compound; symmetry; system; functional; remark; result; measured
SnHgNi2; #187; -; PET-OMat-S (machine-learned potential); -; formation energy from the elements -0.1 eV atom⁻¹; -
Ru6GeAs; #166; -; PET-OMat-S (machine-learned potential); -; formation energy from the elements 0.2 eV atom⁻¹; -
BiSb3SeTe5; Cm; -; SevenNet-0+D3(BJ) (machine-learned potential); -; formation energy from the elements -0.2 eV atom⁻¹; -
Co4Nb3Ti; #123; biaxially strained by +1% in the (001) plane; DFT (PBE); -; (001) out-of-plane strain -1.155 %; -
B1 gallium mononitride; -; -; PET-OMat-S (machine-learned potential); -; ΔE relative to the WZ phase 474.1 meV/atom; -
SnHfS2Se2; #156; -; PBE+D3(BJ); -; calculated band gap 0.5 eV; -
Al2NP; R3m; -; MACE-MPA-0+D3(BJ) (machine-learned potential); -; cell volume per atom 15 Å³ per atom; -
MoSi2-type Pd2Hf; -; -; PET-OMAD-S (machine-learned potential); -; lowest q = 0 optical phonon frequency ν_opt (minus sign if imaginary) 130.8 1/cm; -
PdPtIr2Si4; #6; -; optB86b-vdW; -; calculated band gap 0.0 eV; -
ordered RuGe0.25Si0.75; #146; (0001)-plane biaxial strain: +2%, cell clamped out of plane; DFT (PBEsol); -; "strain energy per atom 16.66 meV/atom; average in-plane stress (tensile positive) 9.547 GPa"; -
Ga2CaH2; #164; -; PET-OMat-S (machine-learned potential); -; incompressibility 47 GPa; -
Al5CuAg4; #187; pressure: 4.5 GPa; r2SCAN meta-GGA; -; density of electronic states g(E) within roughly 0.2 eV on either side of the Fermi level 0.223 states/eV per atom; -
V2K2OF10; #13; -; PBE+U; -; total magnetic moment per atom 0.0 μ_B/atom; -
B2CS; #160; biaxially strained by -1.2% in the (11-20) plane; PET-MAD-S 1.6 (machine-learned potential); -; cell volume per atom 9 Å³ per atom; -
ordered SnS0.5Se0.5; #166; -; DFT (PBEsol); -; "elastic stiffness constant C44 51.70 GPa; VRH Poisson's ratio 0.266; v_L (polycrystal) 4.194 km s⁻¹; S-wave velocity of the polycrystalline material 2.370 km s⁻¹; θ_D from the mean sound velocity 268.6 K"; -
lonsdaleite (carbon); #194; biaxially strained by +1% in the (0001) plane; LCBOP (force field); -; lowest q = 0 optical phonon frequency ν_opt (minus sign if imaginary) 691.9 1/cm; -
Sb4SeTe5; C2/m; -1.5% uniaxial strain along [100]; DFT-LDA; -; "lattice constant a 19.42 Å; unit-cell parameter b 4.225 Å; cell length c 7.327 Å; ρ_calc 6.702 g/cm3; mean distance to the closest neighbouring atom 2.993 Å; min. Te–1NN distance 2.977 Å"; -
SrBeO2; Cmcm; -; DFT (PBE); -; cell volume per atom 11 Å³ per atom; -
VNa3Sb2Cl2; #42; -; DFT (PBE); -; "ρ_calc 3.325 g/cm3; mean distance to the closest neighbouring atom 2.603 Å; lattice constant a 6.893 Å; unit-cell parameter b 11.09 Å; cell length c 11.35 Å; avg. 1NN shell distance (Sb site) 2.648 Å"; -
Ti3Sr2BaO9; #164; -; rigid-ion Morse (force field); -; cell volume per atom 12 Å³ per atom; -
MoNbSe4; -; nanosheet; DFT (PBE); -; density of electronic states g(E) within roughly 0.2 eV on either side of the Fermi level 0.641 states/eV per atom; -
rock-salt silver monobromide; -; -; DFT (PBEsol); without LO-TO splitting; maximum zone-center phonon frequency (no LO-TO splitting) 89 1/cm; highest zone-centre phonon = 85 cm⁻¹ (25 K, far-infrared reflection)
ordered Ge0.5Si0.5O2; #20; -1% strain applied along the [001] axis; DFT (PBEsol); -; calculated band gap 4.1 eV; -
Mo2S3Te; -; sheet; DFT (PBEsol); -; CBM effective mass 0.70 m_e; -
CoCu; P-6m2; +2% uniaxial strain along [11-20], other dimensions held; r2SCAN meta-GGA; -; "density of electronic states g(E) within roughly 0.2 eV on either side of the Fermi level 0.585 states/eV per atom; ⟨v_F⟩ 4.840 10⁵ m/s; DOS spin polarization near E_F -53.38 %; largest atomic spin magnetic moment 1.996 μ_B"; -
cubic GaMo4Se8; -; biaxially strained by -0.5% in the (111) plane; DFT (PBEsol); -; "largest atomic spin magnetic moment 0.149 μ_B; strain energy per atom 0.014 meV/atom; average in-plane stress (tensile positive) -0.539 GPa"; -
CrTa2C3; #71; biaxially strained by -1% in the (001) plane; DFT (PBE); -; total magnetic moment per atom 0.4 μ_B/atom; -
LaVZn2; P4/mmm; -; PET-OMat-S (machine-learned potential); not the ground state; "Hill shear modulus 21.24 GPa; VRH Young's modulus 56.36 GPa; elastic stiffness constant C11 57.67 GPa; elastic stiffness constant C12 52.02 GPa; elastic stiffness constant C13 45.99 GPa; elastic stiffness constant C33 90.67 GPa"; -
L12 Ga3Lu; -; -; DFT-LDA; -; lowest q = 0 optical phonon frequency ν_opt (minus sign if imaginary) 108.4 1/cm; -
ordered Si1.5Ge0.5C; #156; pressure: 10 GPa; DFT (PBEsol); -; density of electronic states g(E) within roughly 0.4 eV on either side of the Fermi level 0.164 states/eV per atom; -
Ba2OsGaO6; Fm-3m; -; DFT-LDA; "not the ground state; doubtful: it includes the strain energy of another functional's geometry"; formation energy from the elements -2.3 eV atom⁻¹; -
Sc2SeTe2; -; nanosheet, +2% in-plane uniaxial strain perpendicular to the shortest lattice vector; HSE06 hybrid DFT; -; calculated lowest direct bandgap 1.944 eV; -